[HSE12] Mg3N2 (space group P63/mmc, #194), -2.25% biaxial strain in the (0001) plane (remark: without LO-TO splitting): ω_max(Γ) = 715 cm-1
[HSE06+D3(BJ)] 3R-TaSe2 (remark: without LO-TO splitting): ω_max(Γ) = 268 cm-1
[PBEsol+D3(BJ)] BiSbSe2Te (space group P21/m, #11): atomic volume = 27.7 Å³ per atom
[r2SCAN meta-GGA] In6P5As (space group Pmm2): directionally averaged hole effective mass (harmonic mean) = 0.158 m0
[HSE06 hybrid DFT] Ba2LaRuO6 (space group R-3, #148), +1% uniaxial strain along [11-20] (remark: not the ground state): cell parameter along the c axis = 14.61 Å, ρ = 6.517 g cm⁻³, average nearest-neighbor distance = 2.154 Å, shortest Ba nearest-neighbour distance = 2.770 Å, distance from Ba to its farthest first-shell neighbor = 3.198 Å, mean lateral strain ε_lat = -0.381 %
[BEEF-vdW] BaRhAg2 (space group R-3m, #166): formation energy from the elements = -0.08 eV atom⁻¹
[PET-OMAD-S (machine-learned potential)] MgCu2GeTe2Se2 (space group Fmm2): Hill-averaged shear modulus GH = 19.46 GPa, isotropic Young's modulus in the Voigt–Reuss–Hill (VRH) scheme = 52.14 GPa, Γ-point frequency of the computational cell's topmost phonon branch = 263.5 cm-1, mixing energy relative to MgCu2GeSe4 and MgCu2GeTe4 in the I-42m structure = 13.01 meV/atom, isotropic Poisson ratio (VRH) = 0.340, polycrystalline longitudinal sound velocity = 3.891 km s⁻¹
[MACE-MPA-0 (machine-learned potential)] Tl3VO4 (space group Imm2, #44), +1.5% uniaxial strain along [100]: strain energy = 0.588 meV/atom, uniaxial stress (+ tensile, − compressive) = 0.570 GPa
[GGA-PBEsol] Sc5Nb2O12 (space group C2/m, #12): K0 = 168 GPa
[DFT-LDA] TiNiSi (space group P4/nmm): formation energy from the elements = -0.84 eV atom⁻¹
[MACE-MPA-0 (machine-learned potential)] Rb2ZnCl2Br2 (space group I4/mmm, #139): formation energy from the elements = -1.61 eV atom⁻¹
[HSE06 hybrid DFT] CaBi2HfO6 (space group R3), -1.2% biaxial strain in the (0001) plane (remark: without LO-TO splitting): ω_max(Γ) = 673 cm-1
[MS1] CdZn3S4 (space group Amm2, #38), +1.6% biaxial strain in the (001) plane: strain energy = 2.549 meV/atom, average in-plane normal stress (+ tensile, − compressive) = 1.127 GPa
[r2SCAN meta-GGA] Au6Bi3Te2Se (space group Cm, #8), on the lattice of Au6Sb3Te2Se (remark: without LO-TO splitting): ω_max(Γ) = 150 cm-1
[r2SCAN+D3(BJ)] HfSnSe2Te2 (space group C2/m, #12), +2% biaxial strain in the (100) plane, other dimensions held (remark: doubtful: it relaxed to a cell whose proportions differ from the given one's by over 8%): lowest q = 0 optical phonon frequency ν_opt (minus sign if imaginary) = 29.85 cm-1
[GGA-PBEsol] Fe4Al3 (space group I4/mmm, #139), +3% uniaxial strain along [001]: theoretical band gap = 0.00 eV
[PET-MAD-S 1.6 (machine-learned potential)] Rb2ZnCl4 (space group I4/mmm, #139): second-order elastic constant C44 = 8.09 GPa, isotropic Poisson ratio (VRH) = 0.289, polycrystalline longitudinal sound velocity = 3.491 km s⁻¹, transverse elastic wave velocity in the polycrystal = 1.902 km s⁻¹, Debye temperature from elastic constants = 207.3 K
[WC] ZnGa2SiP4 (space group I-42m, #121): lowest q = 0 optical phonon frequency ν_opt (minus sign if imaginary) = 96.05 cm-1
[Hartree-Fock] HgZn4Se2Te3 (space group R3m, #160): atomic volume = 30.4 Å³ per atom
[HSE06 hybrid DFT] SrSe4 (space group Cmmm, #65) (remark: doubtful: it relaxed to a cell whose proportions differ from the given one's by over 8%): density of states within about 0.2 eV of the Fermi energy = 0.322 states/eV per atom
[DFT-LDA] cubic BaZrO3 (space group Pm-3m, #221), +4.5% shear strain between [110] and [001] (remark: without LO-TO splitting): ω_max(Γ) = 544 cm-1 [measured: unstrained BaZrO3 (cubic perovskite, Pm-3m): highest zone-centre phonon = 520 cm⁻¹ (ceramic, IR spectroscopy)]
[HSE06 hybrid DFT] Ta2Mn3Si (space group R-3m, #166) (remark: doubtful): second-order elastic constant C44 = 110.7 GPa, isotropic Poisson ratio (VRH) = 0.190, polycrystalline longitudinal sound velocity = 5.365 km s⁻¹, transverse elastic wave velocity in the polycrystal = 3.320 km s⁻¹, Debye temperature from elastic constants = 440.2 K
[GFN1-xTB (tight binding)] Ga5P4Sb (space group Imm2, #44), +0.5% biaxial strain in the (100) plane: lowest q = 0 optical phonon frequency ν_opt (minus sign if imaginary) = 41.57 cm-1
[PET-MAD-S 1.6 (machine-learned potential)] Hf2Al (space group P63/mmc, #194) (remark: without LO-TO splitting): ω_max(Γ) = 292 cm-1
[OFR2] ZrNbCN (space group P21/m, #11): atomic volume = 11.6 Å³ per atom
[GGA-PBEsol] anticotunnite Li2S: formation energy from the elements = -1.32 eV atom⁻¹ [measured: Li2S (Fm-3m): formation enthalpy = -440 kJ/mol (298 K, thermochemical tables)]
[HSE06 hybrid DFT] SnSi3CGe3 (space group Pmm2, #25): atomic volume = 19.7 Å³ per atom
[GGA-PBEsol] TaNbZn2 (space group P4/mmm, #123): ρ0λ along c = 23.96 10⁻¹⁶ Ω m²
[r2SCAN meta-GGA] LuNbO4 (space group P2/c): Γ-point frequency of the computational cell's topmost phonon branch = 806.7 cm-1
[PBEsol0] MgMn3STe3 (space group Amm2, #38) (remark: not the ground state): theoretical band gap = 2.29 eV
[Stillinger-Weber (force field)] HgZn3S3Te (space group R3m, #160), +0.8% uniaxial strain along [1-100]: strain energy = 0.353 meV/atom, uniaxial stress (+ tensile, − compressive) = 0.655 GPa
[r2SCAN meta-GGA] NaYSeTe (space group I212121, #24), -0.8% biaxial strain in the (001) plane: lowest q = 0 optical phonon frequency ν_opt (minus sign if imaginary) = 55.82 cm-1, direction-averaged optical dielectric constant = 4.892, long-wavelength index of refraction (isotropic average) = 2.212